Crystal & Symmetry & Case & Method & Calculated E$_g$ [eV] & lab value \\
\hline
RuNiAu$_5$Al & #25 & - & LAK & 0.00 & - \\
RuRhCo$_2$Al$_4$ & #139 & - & HSE12s & 0.00 & - \\
RbInAs & C2/m & - & r²SCANh & 1.09 & - \\
HfRhPb & #62 & - & DFT (r2SCAN) & 0.00 & - \\
C3H12AlN & R3m & on the lattice of C3H12GaN & DFT-LDA & 5.00 & - \\
InSnS$_3$ & #12 & - & vdW-DF-cx & 0.62 & - \\
C$_7$H$_5$Br$_2$NO$_2$ & #2 & external pressure of 3 GPa & HSE06+D3(BJ) & 3.55 & - \\
BiTe$_2$I$_4$ & #2 & - & HSE06+D3 & 1.15 & - \\
In4Ga3N6Sb & R3m & - & HISS+SOC & 0.00 & - \\
In3GaAs4 & I4/mmm & at 1 GPa & DFT-LDA & 0.00 & In3GaAs4 (alloy, F-43m) at ambient pressure: band gap 0.57 eV (13 K, photoluminescence) \\
Cd$_3$Mg$_3$S$_2$Te$_4$ & #156 & - & hybrid DFT (HSE06) & 1.27 & - \\
Sb$_2$O$_2$Se & #71 & external pressure of 2 GPa & DFT (r2SCAN) & 0.00 & - \\